Compound  Space group  Case  Theory  Remark  Result  expt.
Rb7VAs4  Pmn21  -  PBE  -  cell volume per atom 37.3 Å³/atom  -
HfSn2GeO8  Cmm2  +3% uniaxial strain along [100]  HSE06@PBE  -  calculated Eg (direct) 3.617 eV  -
InAlN2  R-3m  -0.5% biaxial strain in the (0001) plane  optB88-vdW  -  cell volume per atom 10.9 Å³/atom  -
SrTi2HfO6  P4/mmm  -  TPSS  doubtful: it includes the strain energy of another functional's geometry  E_f -2.79 eV atom⁻¹  -
ordered CdSe0.5Te0.5  R3m  +1% biaxial strain in the (0001) plane  bond-order (force field)  -  strain energy 1.657 meV atom⁻¹; avg. in-plane stress (+ = tension) 0.834 GPa  -
W2MoS5Se  -  isolated sheet, +1% uniaxial strain along a shortest lattice vector  GFN1-xTB (tight binding)  -  strain energy 0.929 meV atom⁻¹; σ2D (uniaxial, tensile positive) 0.971 N/m  -
monteponite (CdO)  -  -  PET-OMat-S (machine-learned potential)  -  cell volume per atom 13.7 Å³/atom  volume 12.94 Å³/atom (diffraction)
BaSrHf2O6  P4/mmm  -  rSCAN  -  calculated energy band gap 4.26 eV  -
rhombohedral Al4C3  -  +4.5% biaxial strain in the (0001) plane, other dimensions held  PBE  -  average nearest-neighbor distance 2.018 Å; shortest Al–neighbor distance in the first coordination shell 1.942 Å; maximum first-shell Al–neighbour separation r_max 2.159 Å  -
C54-TiSi2  -  -  vdW-DF-C09  -  calculated energy band gap 0.00 eV  band gap 0 eV (a metal, no gap)
TiSiO4  Cmmm  on the lattice of SiGeO4  GW (G₀W₀@LDA)  -  calculated Eg (direct) 2.985 eV  -
PbHfO3  P4mm  -  PBE  -  cell volume per atom 14.7 Å³/atom  PbHfO3 (Pbam): volume 13.97 Å³/atom (diffraction)
19H-SiC  -  +3% uniaxial strain along [0001]  MACE-MPA-0 (machine-learned potential)  -  cell volume per atom 10.8 Å³/atom  unstrained SiC (P3m1): volume 10.34 Å³/atom (diffraction)
La3Y3TaNbO14  P1  +1.6% biaxial strain in the (001) plane  SCAN  -  directionally averaged hole effective mass (harmonic mean) 2.078 m_e  -
GdOsGa3  Pm-3m  -  PBE+U  -  unit-cell parameter a 6.476 Å  -
AgSbS2  R3m  -  PBE  -  compression modulus 56 GPa  -